First-principles data

When Nb2Ti2CN3 [P2/m] is calculated with revTPSS, the D(E) averaged from about 0.2 eV below to about 0.2 eV above EF is 0.459 states/eV per atom. When silver nickel indium antimonide (AgNi2InSb) [P3m1] is calculated with r2SCAN meta-GGA, the D(E) averaged from about 0.2 eV below to about 0.2 eV above EF is 0.343 states/eV per atom, the free-carrier plasma energy averaged over all directions is 4.842 eV, the Drude ħω_p (ab-plane component) is 5.440 eV, the free-carrier plasma energy in the c direction is 3.337 eV, the direction-averaged ρλ is 14.53 10⁻¹⁶ Ω m² and the bulk resistivity × MFP, basal plane is 12.01 10⁻¹⁶ Ω m². We ran HISS on orthorhombic RuB2 (shear strain of +2.25% between the [001] and [100] directions) and found that its D(E) averaged from about 0.2 eV below to about 0.2 eV above EF is 0.103 states/eV per atom, its E_strained − E_unstrained is 1.962 meV atom⁻¹ and its shearing stress is 3.155 GPa. When calcium zinc germanide (CaZn3Ge) [I4mm] is calculated with vdW-DF-cx, the D(E) averaged from about 0.2 eV below to about 0.2 eV above EF is 0.277 states/eV per atom. When YScNi2Al4 [Amm2] is calculated with MS2, the D(E) averaged from about 0.2 eV below to about 0.2 eV above EF is 0.442 states/eV per atom. When ZrTiAg2Cu2In2 [P-4m2] (using the ZrTiPd2Cu2In2 cell parameters) is calculated with AM05, the D(E) averaged from about 0.2 eV below to about 0.2 eV above EF is 0.444 states/eV per atom. When epsilon-TiO (biaxial ε∥ = +4.5%, (0001) plane) is calculated with rSCAN, the D(E) averaged from about 0.2 eV below to about 0.2 eV above EF is 0.138 states/eV per atom, the E_strained − E_unstrained is 55.30 meV atom⁻¹ and the mean biaxial stress (tension positive) is 18.77 GPa. We ran TASK on MgHg2S3 [Immm] and found that its D(E) averaged from about 0.2 eV below to about 0.2 eV above EF is 0.191 states/eV per atom. When cesium carbide (CsC2) [I4/mmm] is calculated with HSE06 hybrid DFT, the D(E) averaged from about 0.2 eV below to about 0.2 eV above EF is 0.547 states/eV per atom and the mean magnitude of the group velocity on the Fermi surface is 4.310 10⁵ m/s. When CaTi2Ir3 intermetallic [P4/mmm] is calculated with r2SCAN meta-GGA, the D(E) averaged from about 0.2 eV below to about 0.2 eV above EF is 0.493 states/eV per atom. When CoNiIn2 [P4/mmm] is calculated with PBEsol+SOC, the D(E) averaged from about 0.2 eV below to about 0.2 eV above EF is 0.517 states/eV per atom, the largest single-site spin moment (m_max) is 0.751 Bohr magnetons and the maximum on-site orbital magnetic moment (absolute value) is 0.051 Bohr magnetons. When TiMoSSe3 [P3m1] is calculated with BEEF-vdW, the D(E) averaged from about 0.2 eV below to about 0.2 eV above EF is 0.337 states/eV per atom. We ran LDA+U on Ca2MnO2Cl2 [I4/mmm] and found that its D(E) averaged from about 0.2 eV below to about 0.2 eV above EF is 0.066 states/eV per atom, its spin polarisation near the Fermi level is -13.02 % and its largest single-site spin moment (m_max) is 4.480 Bohr magnetons. When zirconium tungsten molybdenum nitride (ZrWMoN2) [Cc] is calculated with vdW-DF-cx, the D(E) averaged from about 0.2 eV below to about 0.2 eV above EF is 0.435 states/eV per atom. We ran HSE06 hybrid DFT on Ti2PdCoZn2In2 [P-4m2] and found that its D(E) averaged from about 0.2 eV below to about 0.2 eV above EF is 0.246 states/eV per atom. When hexagonal close-packed Sr is calculated with r2SCAN-L, the D(E) averaged from about 0.2 eV below to about 0.2 eV above EF is 1.494 states/eV per atom and the mean magnitude of the group velocity on the Fermi surface is 2.856 10⁵ m/s. When Fe2Ni2Ga [R-3m] is calculated with DFT (PBEsol), the D(E) averaged from about 0.2 eV below to about 0.2 eV above EF is 0.999 states/eV per atom, the spin polarisation near the Fermi level is -54.17 %, the GH is 48.33 GPa, the VRH-averaged elastic modulus E is 133.8 GPa, the elastic constant C11 is 345.1 GPa and the elastic constant C12 is 152.4 GPa. We ran r2SCAN+SOC on zirconium ruthenium silicide (Zr2RuSi2) [Immm] (uniaxial [001] strain of +1%) and found that its D(E) averaged from about 0.2 eV below to about 0.2 eV above EF is 0.517 states/eV per atom, its E_strained − E_unstrained is 1.487 meV atom⁻¹ and its σ_uniaxial (tensile > 0) is 2.819 GPa. In the lab, Co0.75Mn0.25 (alloy, Fm-3m) shows an ordered moment of 0.6 μB (for Co, average moment). When MnCo3 [Pm-3m] is calculated with r2SCAN+SOC, the D(E) averaged from about 0.2 eV below to about 0.2 eV above EF is 0.744 states/eV per atom, the largest single-site spin moment (m_max) is 3.547 Bohr magnetons and the maximum on-site orbital magnetic moment (absolute value) is 0.081 Bohr magnetons. We ran TM on PtAuAl2 intermetallic [Fm-3m] (using the PtPdAl2 cell parameters) and found that its D(E) averaged from about 0.2 eV below to about 0.2 eV above EF is 0.219 states/eV per atom and its mean magnitude of the group velocity on the Fermi surface is 11.98 10⁵ m/s. We ran HSE06 hybrid DFT on iridium silver zinc silicide (IrAgZn4Si2) [P-6m2] and found that its D(E) averaged from about 0.2 eV below to about 0.2 eV above EF is 0.193 states/eV per atom. We ran BEEF-vdW on Ta4NiCo intermetallic [I422] (uniaxial [001] strain of +1.5%) and found that its D(E) averaged from about 0.2 eV below to about 0.2 eV above EF is 0.974 states/eV per atom, its E_strained − E_unstrained is 3.285 meV atom⁻¹ and its σ_uniaxial (tensile > 0) is 4.516 GPa. When BaCu2Sn intermetallic [R-3m] (using the BaAu2Sn cell parameters) is calculated with WC, the D(E) averaged from about 0.2 eV below to about 0.2 eV above EF is 0.334 states/eV per atom and the mean magnitude of the group velocity on the Fermi surface is 6.142 10⁵ m/s. We ran DFT (PBEsol) on iridium palladium nickel silicide (IrPdNi2Si2) [P4mm] and found that its D(E) averaged from about 0.2 eV below to about 0.2 eV above EF is 0.357 states/eV per atom, its GH is 76.97 GPa, its VRH-averaged elastic modulus E is 208.5 GPa, its elastic constant C11 is 286.7 GPa, its elastic constant C12 is 224.5 GPa and its elastic constant C13 is 184.9 GPa. Experiment gives unstrained PrMnSi (Pmmn) an ordered moment of 2.86 μB (for Mn, 2 K, neutron powder diffraction). When praseodymium manganese silicide (PrMnSi) [P4/nmm] (using the PrRhSi cell parameters) is calculated with EV93, the D(E) averaged from about 0.2 eV below to about 0.2 eV above EF is 1.794 states/eV per atom, the spin polarisation near the Fermi level is 36.20 % and the largest single-site spin moment (m_max) is 2.061 Bohr magnetons. We ran revTPSS on TiMoSe3Te [P3m1] and found that its D(E) averaged from about 0.2 eV below to about 0.2 eV above EF is 0.355 states/eV per atom. We ran WC on Ta4CP2N [P-3m1] and found that its D(E) averaged from about 0.2 eV below to about 0.2 eV above EF is 0.447 states/eV per atom. We ran r2SCAN meta-GGA on AgCu2Ga [P4/mmm] and found that its D(E) averaged from about 0.2 eV below to about 0.2 eV above EF is 0.276 states/eV per atom and its mean magnitude of the group velocity on the Fermi surface is 11.11 10⁵ m/s. When WRuN2 [P3m1] is calculated with r2SCAN meta-GGA (remark: doubtful: it relaxed to a cell whose proportions differ from the given one's by over 8%), the D(E) averaged from about 0.2 eV below to about 0.2 eV above EF is 0.353 states/eV per atom, the mean magnitude of the group velocity on the Fermi surface is 3.643 10⁵ m/s, the free-carrier plasma energy averaged over all directions is 3.571 eV, the Drude ħω_p (ab-plane component) is 3.990 eV, the free-carrier plasma energy in the c direction is 2.532 eV and the direction-averaged ρλ is 17.00 10⁻¹⁶ Ω m². When vanadium mercury bromide (VHgBr4) [C2/m] is calculated with rVV10 (remark: not the ground state), the D(E) averaged from about 0.2 eV below to about 0.2 eV above EF is 0.599 states/eV per atom, the spin polarisation near the Fermi level is 75.16 %, the GH is 9.26 GPa, the VRH-averaged elastic modulus E is 24.61 GPa, the largest single-site spin moment (m_max) is 2.406 Bohr magnetons and the Poisson's ratio νH in the Hill approximation is 0.329. When titanium niobium molybdenum germanide (TiNbMoGe) [P4mm] is calculated with rev-vdW-DF2, the D(E) averaged from about 0.2 eV below to about 0.2 eV above EF is 0.743 states/eV per atom and the mean magnitude of the group velocity on the Fermi surface is 3.453 10⁵ m/s. We ran r2SCAN meta-GGA on Zr2MoRh [Fm-3m] and found that its D(E) averaged from about 0.2 eV below to about 0.2 eV above EF is 0.756 states/eV per atom, its mean magnitude of the group velocity on the Fermi surface is 4.271 10⁵ m/s, its free-carrier plasma energy averaged over all directions is 5.339 eV and its direction-averaged ρλ is 10.12 10⁻¹⁶ Ω m².